crystal; symmetry; case; functional; remark; cell volume per atom [A^3/atom]; measured
NbTa3Na4O12; Im-3m, #229; -; DFT-PBEsol; -; 12.2; -
Ga5N2As2Sb; Cm, #8; -; PET-MAD-S 1.6 (machine-learned potential); -; 18.4; -
SnIn2Au4Ca; R-3m, #166; -; HSEsol+SOC; doubtful: it relaxed to a cell whose proportions differ from the given one's by over 8%; 21.2; -
Zr2SnS4Te2; Cm; -; rVV10; -; 27.6; -
Co3V; P63/mmc, #194; -; DFT-PBEsol; -; 10.4; Co3V (P6/mmm): volume = 11.21 Å³/atom (diffraction)
AuCuK2Cl6; I4/mmm, #139; biaxial ε∥ = +1%, (001) plane; DFT (r2SCAN); -; 26.1; -
YAgRb2F6; Fm-3m, #225; -; hybrid DFT (HSE06); -; 19.4; -
Pd2SrSi2; P4/nmm, #129; -; HSEsol; -; 18.0; -